Compound; Space group; Theory; Volume [Å³ per atom]; experiment
Ba2NdCu3O6; P4/mmm, No. 123; r2SCAN; 15.0; -
Ag5F; P-3m1, No. 164; r2SCAN; 16.0; -
NaV2O5; C2/m, No. 12; r2SCAN; 12.8; NaV2O5 (Pmmn): volume 12.25 Å³/atom (295 K, diffraction)
Na2Si3O7; Cmc21; r2SCAN; 13.8; -
Cs2LaPd5As2; I4/mmm; r2SCAN; 25.1; -
Ti2GeO6; P42/mnm, No. 136; r2SCAN; 10.1; -
Ta2NbC2Sb; P63/mmc, No. 194; r2SCAN; 14.1; -
LaBiO2Se; Amm2; r2SCAN; 20.1; -
CdIn3As3Te; R3m, No. 160; r2SCAN+rVV10; 29.7; -
Li2BeO2; I-42d, No. 122; PBE0; 7.7; -
YSc2O4; Cmcm, No. 63; r2SCAN; 11.9; -
Sr6Nb7O21; R-3, No. 148; r2SCAN; 13.3; -
Ga11AlO18; Cm, No. 8; r2SCAN+rVV10; 10.3; -
KAg3Au2; P6/mmm; r2SCAN; 21.7; -
Na3CuTe2; Ibam, No. 72; r2SCAN; 27.8; -
eta-MgZn2; P63/mmc; r2SCAN; 16.0; volume 16.23 Å³/atom (diffraction)
AcPaC2; R-3m, No. 166; r2SCAN+rVV10; 19.1; -
ZnAl4SiAs6; I-42d, No. 122; HSEsol; 22.0; -
Mn4NiSb4; I4/m, No. 87; r2SCAN; 20.6; -
Mo2GeB2; Pmmn, No. 59; r2SCAN; 11.2; -
LiSr4BiTe3; Pmmn, No. 59; r2SCAN; 35.2; -
In2V2O7; Fd-3m, No. 227; r2SCAN; 10.8; -
Sm4Cd2PdPtO12; P21/c, No. 14; r2SCAN; 12.9; -
Ag31Cu(SO4)8Te8; R3; r2SCAN; 16.6; -
Zr2Si3Te; Cmcm; r2SCAN+rVV10; 19.6; -
BiAs3O6; Pnma, No. 62; r2SCAN+rVV10; 16.3; -
Nb5Ga2C4; P63/mmc, No. 194; r2SCAN; 13.3; -
Ag3SiO4; P4/nmm, No. 129; r2SCAN; 13.5; -
Y2BiN; Cmcm, No. 63; r2SCAN; 24.3; -
LiCd2In5As4Te4; P-421m; r2SCAN; 31.1; -
BaSr2La2ThTe6; P-4m2, No. 115; r2SCAN+rVV10; 35.2; -
Re5Al8; I4/m; r2SCAN; 14.8; -